First-principles data

CsMgF₃ [Pm-3m], started as Pm-3m | LDA | volume per atom: 13.8 Å³ per atom
TaCo6Ti5 [Cmmm] | GGA-PBEsol | volume per atom: 12.9 Å³ per atom
SiSe₂ [P-3m1] | r2SCAN+rVV10 | volume per atom: 21.7 Å³ per atom [experiment: SiSe2 (Ibam): volume = 28.25 Å³/atom (diffraction)]
Au₃PSe₄ [Pmn2₁] | AM05 | volume per atom: 23.5 Å³ per atom
NiPtBi₃ [P2₁/m], +1.5% uniaxial strain along [001] | r²SCAN | volume per atom: 23.6 Å³ per atom
CrRuFeAl [F-43m] | GGA-PBEsol | volume per atom: 12.0 Å³ per atom
TaW₄MoN₆ [P3m1] | GGA-PBEsol | volume per atom: 11.7 Å³ per atom
Hf3ZrNi4Ga2Sb2 [C2] | SevenNet-0 (machine-learned potential) | volume per atom: 18.1 Å³ per atom
Ru₄NiCu₅ [P3m1] | GGA-PBEsol | volume per atom: 12.3 Å³ per atom
SrTa₄O₁₁ [P6₃22], -1% uniaxial strain along [1-100] | GGA-PBEsol | volume per atom: 13.0 Å³ per atom [experiment: unstrained SrTa4O11 (P6322): volume = 13.05 Å³/atom (295 K, diffraction)]
Nb₅W₄ [I4/mmm], -1.5% biaxial strain in the (001) plane | r²SCAN | volume per atom: 16.7 Å³ per atom
Na₂BeSnP₂ [P3m1] | LDA | volume per atom: 20.2 Å³ per atom